tetragonal Ba3Fe2O5S (space group P4/mmm)
functional: DFT-PBEsol
DOS within ~0.4 eV of EF: 0.392 states/eV per atom
spin polarisation near the Fermi level: -27.54 %
largest single-site spin moment (m_max): 3.183 Bohr magnetons

SnGe9 (space group Imm2)
functional: DFT (r2SCAN)
lattice parameter a: 4.077 Å
unit-cell parameter b: 20.39 Å
c-axis length: 5.764 Å
mass per unit volume: 5.353 g/cm³
avg. NN distance rNN: 2.473 Å

Ni2As2VO8 (space group P21/c)
functional: PBE+U
cell volume per atom: 12.2 Å^3/atom

monoclinic WReTe4 (space group Pm)
functional: PBE+D3(BJ)
cell volume per atom: 24.5 Å^3/atom

tetragonal PbBi2Te4 (space group I-4m2)
functional: r²SCAN+SOC
remark: doubtful: it includes the strain energy of another functional's geometry
E_f: -0.14 eV/atom
experiment: PbBi2Te4 (R-3m): formation enthalpy -150 kJ/mol

monoclinic Ga7BP8 (space group Pm), on the lattice of Ga7BAs8
functional: PET-OMAD-S (machine-learned potential)
lowest zone-center optical phonon frequency (negative if imaginary): 87.16 1/cm

Ca2FeSbO6 (space group P21/m)
functional: optB88-vdW
remark: not the ground state
calculated bandgap: 0.00 eV

8H-SiC (space group P63mc), -3% uniaxial strain along [0001]
functional: DFT (r2SCAN)
lattice parameter a: 3.088 Å
c-axis length: 19.53 Å
mass per unit volume: 3.303 g/cm³
avg. NN distance rNN: 1.851 Å
minimum first-shell coordination distance d_min of C: 1.849 Å
first-shell C bond distance (max.): 1.880 Å
experiment: unstrained SiC (6H, 15R and 3C mixture): density 3.22 g/cm³ (ceramic, hot-pressed, mixed polytypes); unstrained SiC (8H, P63mc): a = 3.078, c = 20.108 Å

trigonal NiCuAl (space group P3m1)
functional: DFT (r2SCAN)
DOS within ~0.2 eV of EF: 0.506 states/eV per atom
average vF: 5.170 10⁵ m/s

tetragonal Mn6PtNiN2 (space group P4/mmm)
functional: DFT (r2SCAN)
calculated bandgap: 0.00 eV

MgNiTi2O6 (space group R3), -1% biaxial strain in the (0001) plane
functional: rigid-ion Morse (force field)
ΔE vs. the undeformed cell: 2.703 meV per atom
average in-plane stress (σxx + σyy)/2 (tensile > 0): -4.183 GPa

cubic Li2WO4 (space group Fd-3m), +1.2% biaxial strain in the (001) plane
functional: SevenNet-l3i5 (machine-learned potential)
cell volume per atom: 11.5 Å^3/atom
experiment: unstrained Li2WO4 (C2/c): volume 10.36 Å³/atom (diffraction)

TiMoN2 (space group P-6m2)
functional: DFT-PBEsol
DOS within ~0.2 eV of EF: 0.507 states/eV per atom

Cd4HgSe5 (space group R3m)
functional: PET-OMat-S (machine-learned potential)
GH: 14.95 GPa
isotropic Young's modulus in the Voigt–Reuss–Hill (VRH) scheme: 40.27 GPa
elastic constant C11: 68.56 GPa
elastic constant C12: 33.62 GPa
elastic constant C13: 29.26 GPa
elastic constant C33: 72.31 GPa

epsilon-TaN (space group P-62m)
functional: optB86b-vdW
E_f: -1.37 eV/atom
experiment: TaN (phase not stated): formation enthalpy -252.3 kJ/mol (298 K)

trigonal ordered Sn0.8Ge0.2Se2 (space group P-3m1), -1.2% uniaxial strain along [1-100]
functional: MACE-MPA-0+D3(BJ) (machine-learned potential)
ΔE vs. the undeformed cell: 0.826 meV per atom
tension-positive uniaxial stress: -0.889 GPa

tetragonal SrAl2ZrO6 (space group I-42m), at 2.5 GPa
functional: DFT (LDA)
electron effective mass m*: 1.27 m0

trigonal ordered In0.25Ga0.75Te (space group P3m1), +1% uniaxial strain along [1-100]
functional: TASK
calculated bandgap: 0.87 eV

GeZrO4 (space group Cmmm)
functional: DFT (LDA)
isotropic aggregate VS: 4.432 km/s
ΘD (elastic): 665.8 K

Cd4SbB3O10 (space group Cm)
functional: PBE+D3
directional harmonic mean hole mass ⟨1/mh*⟩⁻¹: 2.655 m0

cubic MnIn2O4 (space group Fd-3m), +1.5% biaxial strain in the (001) plane, other dimensions held
functional: DFT-PBE
avg. NN distance rNN: 2.151 Å
minimum first-shell coordination distance d_min of In: 2.222 Å
first-shell In bond distance (max.): 2.237 Å

cubic Sr2ZrFeO6 (space group Fm-3m)
functional: LAK
calculated bandgap: 0.00 eV

hexagonal InP (space group P-6m2)
functional: DFT-PBEsol
DOS within ~0.2 eV of EF: 0.477 states/eV per atom
average vF: 8.827 10⁵ m/s
GH: 25.49 GPa
isotropic Young's modulus in the Voigt–Reuss–Hill (VRH) scheme: 68.26 GPa
relative total energy (R-3m phase taken as zero): 245.1 meV per atom
experiment: InP (F-43m): shear modulus 34.3 GPa (isotropic average of measured elastic constants), Young's modulus 86 GPa

trigonal ordered Ge0.75Si0.25 (space group P3m1), -2.4% uniaxial strain along [1-100]
functional: DFT-PBEsol
average Poisson strain: 0.519 %